Computed values

| Formula | Symmetry | Case | Theory | Remark | Result | experiment |
|---|---|---|---|---|---|---|
| Al2 In2 S1 Te3 | P3m1 | +1% isotropic strain within the (0001) plane | MACE-MPA-0+D3(BJ) (machine-learned potential) | - | strain energy 1.366 meV per atom; half-trace of the in-plane stress tensor (compression negative) 0.701 GPa | - |
| Ta2TiNb12 | I4/m | -0.75% uniaxial strain along [001] | DFT-r2SCAN | - | unit-cell parameter a 7.391 Å; length of lattice vector c 9.834 Å; ρ 9.426 g/cm³; average nearest-neighbour interatomic distance 2.824 Å; shortest Ta nearest-neighbour distance 2.867 Å; maximum first-shell Ta–neighbour separation r$_{max}$ 2.885 Å | - |
| Na5 Np1 O6 | C2/m | +2.25% biaxial (100) strain at constant perpendicular cell length | DFT-HSE06 | - | theoretical minimum direct band gap 3.287 eV | - |
| Nb1 S3 Te3 W2 | Cm | -1.2% isotropic strain within the (100) plane | rVV10 | - | theoretical electronic band gap 0.0 eV | - |
| Br6 Na2 W1 | Fm$\bar{3}$m | - | DFT-r2SCAN | - | density of states N(E) averaged over approximately E$_F$ ± 0.2 eV 1.024 states/eV per atom | - |
| Fe3 Ta2 Zr1 | P4/mmm | without spin polarization | DFT-HSE06 | - | density of states N(E) averaged over approximately E$_F$ ± 0.4 eV 0.419 states/eV per atom; energy relative to the ferromagnetically initialized state 620.6 meV per Fe atom | - |
| C$_6$H$_{18}$Cr$_2$N$_{12}$ | R$\bar{3}$ | pressurized to 4 GPa | optB86b-vdW | - | largest atomic spin magnetic moment 2.887 μB | - |
| Al2 Ni5 Zn1 | Cmmm | - | DFT-PBEsol | - | density of states N(E) averaged over approximately E$_F$ ± 0.2 eV 0.296 states/eV per atom | - |
| Al1 Co1 Fe2 Sc2 | C2/m | -2% isotropic strain within the (100) plane | PBEsol+DMFT | - | maximum PM-phase persistent d-shell moment 1.060 μB; max. instantaneous d moment 2.001 μB; quasiparticle mass enhancement 2.215 | - |
| Al1 B4 Fe3 | Pmmm | - | PBEsol+DMFT | - | theoretical electronic band gap 0.0 eV | - |
| CdAg3 | Pnma | - | DFT-r2SCAN | - | enthalpy of formation 0.0 eV/atom | - |
| tin telluride | Pm$\bar{3}$m | pressurized to 4 GPa | PET-OMAD-S (machine-learned potential) | - | volume 26 Å³/atom | SnTe (Fm-3m) at ambient pressure: volume = 31.45 Å³/atom (diffraction) |
| Ag1 Cu2 Ni1 | P2/m | - | DFT-HSE06 | - | density of states N(E) averaged over approximately E$_F$ ± 0.2 eV 0.285 states/eV per atom; mean Fermi speed 9.054 10⁵ m/s | - |
| Ge3 S4 Zn1 | R$\bar{3}$m | - | PET-MAD-S 1.6 (machine-learned potential) | - | elastic tensor component C$_{11}$ 67.73 GPa; elastic tensor component C$_{12}$ 90.15 GPa; elastic tensor component C$_{13}$ 48.48 GPa; elastic tensor component C$_{33}$ 109.8 GPa; elastic tensor component C$_{44}$ -8.79 GPa | - |
| Br2 Cu1 Fe1 I2 | P1 | -1% isotropic strain within the (001) plane | DFT-HSE06 | - | unit-cell parameter a 6.245 Å; b lattice parameter 6.282 Å; length of lattice vector c 6.957 Å; ρ 4.050 g/cm³; average nearest-neighbour interatomic distance 2.450 Å; shortest Cu nearest-neighbour distance 2.493 Å | - |
| cesium uranate | Cmmm | - | DFT-r2SCAN | - | directional harmonic mean hole mass ⟨1/m$_h$*⟩⁻¹ 2.464 m_e | - |
| Ti6AlGa2N3 | C2/m | - | DFT-PBEsol | - | enthalpy of formation -1.3 eV/atom | - |
| Al1 Ga1 Mg1 S3 Se1 | Cm | - | DFT-r2SCAN | - | theoretical electronic band gap 2.7 eV | - |
| Mn1 Ni2 Pt1 | P4/mmm | - | DFT-r2SCAN | - | enthalpy of formation -0.4 eV/atom | - |
| Al2 Co2 Ir1 Mn2 Pd1 | Imma | - | DFT-r2SCAN | doubtful: it includes the strain energy of another functional's geometry | energy per atom referenced to the P$\bar{4}$m2 atomic arrangement 38.66 meV per atom | - |
| LuCrO4 | I41/amd | spins ferromagnetic | DFT-PBEsol | - | enthalpy of formation -2.7 eV/atom | - |
| Au3 Y4 Zn1 | P4/mmm | - | DFT-r2SCAN | - | volume 23 Å³/atom | - |
| Co1 Fe5 Pt4 | Cmmm | - | DFT-PBEsol | - | net magnetic moment μ 1.7 Bohr magnetons per atom | - |
| O11 Sc2 Si4 | P$\bar{1}$ | uniaxial [100] strain of -0.8% | DSH | - | theoretical electronic band gap 8.4 eV | - |